formula; space group; case; functional; remark; result; observed
GaAl2N3; Cm; silicon incorporated on the gallium sublattice (Si_Ga), site 2a at 0 0 0, in the growth that favours it most; r2SCAN with HSE06 band edges; -; formation energy with Fermi level in mid gap -0.38 eV; -
anatase TiO2; I41/amd; interstitial C; DFT-HSE06; -; "transition level above valence band (+4/+2) 3.43 eV; transition level below conduction band (+4/+2) 0.23 eV"; -
Bi2Te3 (dibismuth tritelluride); C2/m; tin incorporated on the bismuth sublattice (Sn_Bi), site 4i at 0.23 0 0.69; DFT-HSE06; -; "transition level above valence band (+1/-1) 0.32 eV; transition level below conduction band (+1/-1) 0.22 eV"; -
RbCeTe2; R-3m; (10-14) facet, terminated by Te over RbCe, from the bulk band edges; r2SCAN+rVV10; -; electron affinity 2.95 eV; -
beta-Ga2O3; C2/m; In on Ga's site next to interstitial O; DFT-HSE06; the host may rearrange around In_Ga–O_i(+2); binding energy (positive if they attract) (Fermi level at the host's own trapped hole's level) 0.33 eV; -
rock salt magnesium monoxide; -; migration of the hydrogen interstitial, 1+ charge state; RPA+ on HSE06's orbitals; this method missed its lab check; migration barrier (in all three dimensions) 0.42 eV; -
α-tin(II) tungstate; -; -; DFT-r2SCAN; -; volume 13.8 Å³ per atom; volume 13.65 Å³/atom (diffraction)
chalcopyrite cadmium germanium diarsenide; -; nickel incorporated on the germanium sublattice (Ni_Ge), in the growth that favours it most; r2SCAN+rVV10 with HSE06 band edges; -; "formation energy with Fermi level at valence band top (charge +2) 2.21 eV; formation energy with Fermi level at valence band top (charge 0) 1.62 eV; formation energy with Fermi level at valence band top (charge -1) 1.92 eV; formation energy with Fermi level at valence band top (charge -2) 2.57 eV; formation energy with Fermi level at valence band top (charge -3) 3.87 eV"; -
Y3Ga5O12 (YGG); Ia-3d; yttrium-on-gallium antisite (Y_Ga), site 16a at 0 0 0; r2SCAN with HSE06 band edges; -; emission width at 300 K (electron capture at charge +1) 0.70 eV; -
Pb4O(BO3)(PO4); P21/c; B vacancy, in the growth that favours it most; r2SCAN with HSE06 band edges; -; "formation energy with Fermi level at valence band top (charge +3) 0.88 eV; formation energy with Fermi level at valence band top (charge +2) 1.05 eV; formation energy with Fermi level at valence band top (charge +1) 1.95 eV; formation energy with Fermi level at valence band top (charge 0) 3.52 eV; formation energy with Fermi level at valence band top (charge -1) 4.73 eV; formation energy with Fermi level at valence band top (charge -2) 6.40 eV"; -
Ga2Te5; I4/m; F on Te's site, site 8h at 0.19 0.33 0, in the growth that favours it most; r2SCAN+rVV10 with HSE06 band edges; further charges may be stable; "formation energy with Fermi level at valence band top (charge +1) 0.77 eV; formation energy with Fermi level at valence band top (charge -1) 2.79 eV"; -
cubic BiMn7O12; -; -; DFT-r2SCAN; -; "site moments (Bi) 0.03 μB; site moments (O) 0.03 μB"; -
W3Se2S4; P3m1; (0001) facet, terminated by Se over W, Se and S, from the bulk band edges; r2SCAN+rVV10; -; ionization potential 5.21 eV; -
Ca3Fe3SbSi2O14; P321; (10-10) facet, terminated by O over Ca; r2SCAN+U; -; "filled surface states above valence top 1.03 eV; tensile surface stress averaged over directions -0.7 N/m"; -
SrZn2As2; P-3m1; lithium incorporated on the strontium sublattice (Li_Sr); r2SCAN with HSE06 band edges; -; "transition level above valence band (0/-1) 0.01 eV; transition level below conduction band (0/-1) 1.13 eV"; -
TlI-type SnS; -; Er on the Sn site; DFT-HSE06; "By its imaginary polar vibration the perfect crystal would distort at 0 K, and these numbers are for the undistorted form; 4f levels left out"; "transition level above valence band (+1/0) 0.57 eV; transition level below conduction band (+1/0) 0.00 eV"; -